{"formula": "ZrSiC2", "sg": "P63mc", "xc": "PET-MAD-S 1.6 (machine-learned potential)", "lowest q = 0 optical phonon frequency ν_opt (minus sign if imaginary) [cm^-1]": 67.56}
{"formula": "GaSbP6", "sg": "R3m", "case": "Pb substituting for Ga, under +2% of biaxial strain in the (0001) plane (on the ordered crystal's own axes), 1 in 4", "xc": "PET-OMat-S (machine-learned potential)", "substitution energy E_sub [eV]": 0.01}
{"formula": "orthorhombic stannous oxide (SnO)", "sg": "Pmn2_1", "xc": "PBE+D3(BJ)", "calculated minimum vertical band gap [eV]": 1.863, "measured": "SnO (P4/nmm): smallest direct gap = 2.27 eV"}
{"formula": "hexagonal ordered In0.75Ga0.25N", "sg": "P6_3mc", "case": "neutral In antisite on the Ga site, 32-atom cell, from the pure elements", "xc": "LDA", "formation energy E_f [eV]": 1.31}
{"formula": "monoclinic ordered Ge0.7Si0.3", "sg": "Cm", "xc": "PBE", "length of lattice vector a [Å]": 6.950, "cell length b [Å]": 4.013, "lattice parameter c [Å]": 16.52}
{"formula": "hexagonal TaCuS2", "sg": "P6_3mc", "case": "vanadium at the Ta position, 1 in 8", "xc": "PBE", "substitution energy E_sub [eV]": 0.35}
{"formula": "rock salt muriate of potash", "sg": "Fm-3m", "case": "neutral interstitial K, 32-atom cell, Cl-rich", "xc": "SevenNet-0 (machine-learned potential)", "formation energy E_f [eV]": 3.96}
{"formula": "rhombohedral LaAsI6", "sg": "R3", "xc": "rev-vdW-DF2", "remark": "doubtful: it includes the strain energy of another functional's geometry", "E_form [eV per atom]": -1.15}
{"formula": "tetragonal silver indium diselenide", "xc": "r2SCAN", "length of lattice vector a [Å]": 6.151, "lattice parameter c [Å]": 11.87, "crystal density [g/cm^3]": 5.627, "average nearest-neighbour interatomic distance [Å]": 2.621, "shortest interatomic distance [Å]": 2.609, "measured": "a = 6.102, c = 11.69 Å (chalcopyrite, 298 K), density = 5.81 g/cm³ (chalcopyrite, X-ray)"}
{"formula": "WMoSe4", "sg": "C2/m", "case": "sheet, 2 layers", "xc": "optB88-vdW", "ionization potential (IP) [eV]": 5.26}
{"formula": "cubic Ca3MgF8", "sg": "Pm-3m", "xc": "PBE", "remark": "doubtful: it includes the strain energy of another functional's geometry", "energy of mixing ΔE_mix (reference states: CaF2 and MgF2, both in space group Fm-3m) [meV per atom]": 28.82}
{"formula": "chalcopyrite copper indium disulfide(110) surface", "sg": "I-42d", "case": "3.9 Å film", "xc": "WC", "calculated energy band gap [eV]": 1.34, "measured": "bulk CuInS2 (chalcopyrite, I-42d): band gap = 1.5 eV (298 K)"}
{"formula": "MnCo2Si", "case": "(110)-oriented slab, about 8 Å thick, with Rh for the outermost Co", "xc": "PBEsol", "E_vac − EF [eV]": 4.81}
{"formula": "hcp ruthenium metal(10-10) surface", "sg": "P6_3/mmc", "case": "11.6 Å film", "xc": "optB88-vdW", "N(E) within ~0.2 eV of EF [states/eV per atom]": 1.216}
{"formula": "NiAg", "sg": "P-6m2", "case": "(11-20) surface, 5.4 Å film", "xc": "LDA", "spin polarization around the Fermi energy [%]": -72.95}
{"formula": "tetragonal Cs2FI(100) surface", "sg": "P4/mbm", "case": "17.4 Å film", "xc": "PBEsol", "ionization potential (IP) [eV]": 3.32}
{"formula": "monoclinic Zr4CN3(010) surface", "sg": "C2/m", "case": "6.5 Å film", "xc": "PBEsol", "E_vac − EF [eV]": 3.16}
{"formula": "tetragonal LiFeP", "sg": "P4/nmm", "xc": "r2SCAN+SOC", "N(E) within ~0.4 eV of EF [states/eV per atom]": 0.470}
{"formula": "tetragonal ordered Sc0.5Al0.5YN2", "sg": "P-42m", "case": "neutral Sc-site vacancy, 32-atom cell", "xc": "LDA", "remark": "doubtful: the moment doesn't fit the electron count, so bands are partly filled on this k-mesh", "net magnetic moment of the simulation cell (spin only) [μ_B]": 2.399, "maximum site-projected spin moment [μ_B]": 0.257}
{"formula": "trigonal WSSe", "sg": "P3m1", "case": "two-dimensional structure, 2 layers", "xc": "PBE", "remark": "doubtful", "ionization potential (IP) [eV]": 5.69}
{"formula": "hexagonal InC", "sg": "P6_3/mmc", "xc": "PET-MAD-S 1.6 (machine-learned potential)", "E_form [eV per atom]": 1.29}
{"formula": "B1 lithium hydride(001) surface", "case": "4.0 Å film", "xc": "rSCAN", "γ_surf [J m-2]": 0.36}
{"formula": "delta′-LiAl3(111) surface", "sg": "Pm-3m", "case": "11.6 Å film", "xc": "PBE", "E_vac − EF [eV]": 3.94}
{"formula": "Ti2HfCN2", "sg": "Imm2", "xc": "r2SCAN", "volume per atom [Å³/atom]": 10.5}
{"formula": "orthorhombic TiNbGe4", "sg": "F222", "xc": "PET-OMat-S (machine-learned potential)", "G_VRH [GPa]": 83.74, "Young's modulus (Voigt–Reuss–Hill average) [GPa]": 205.2, "isotropic Poisson ratio (VRH)": 0.225, "polycrystalline longitudinal sound velocity [km/s]": 5.691, "shear sound speed (polycrystalline) [km/s]": 3.389, "elastic Debye temperature θD [K]": 439.9}
{"formula": "rhombohedral ordered In0.2Ga0.8P", "sg": "R3m", "xc": "PBEsol", "calculated minimum vertical band gap [eV]": 1.093}
{"formula": "monoclinic Ga2BP3", "sg": "Cc", "case": "neutral P-site vacancy (site 3 of 3), 36-atom cell, from the pure elements", "xc": "LDA", "formation energy E_f [eV]": 3.79}
{"formula": "rhombohedral K4BePAs(11-20) surface", "sg": "R3m", "case": "8.5 Å film", "xc": "PBE", "γ_surf [J m-2]": 0.32}
{"formula": "hexagonal boron nitride (BN)", "sg": "P-6m2", "case": "two-dimensional structure, 3 layers", "xc": "rev-vdW-DF2", "ionization potential (IP) [eV]": 5.96}
{"formula": "tetragonal Ta2NbW5C2N6", "sg": "I4mm", "xc": "PBE", "N(E) within ~0.4 eV of EF [states/eV per atom]": 0.400}
{"formula": "monoclinic hafnium dioxide", "xc": "SevenNet-0+D3(BJ) (machine-learned potential)", "volume per atom [Å³/atom]": 11.4, "measured": "volume = 11.53 Å³/atom (diffraction)"}
{"formula": "cubic elemental iron (Fe)", "sg": "Fm-3m", "case": "(001) surface, 6.8 Å film", "xc": "PBE", "remark": "doubtful", "E_vac − EF [eV]": 4.91, "measured": "Fe (Im-3m): work function = 4.4 eV ((001) face, approximate value)"}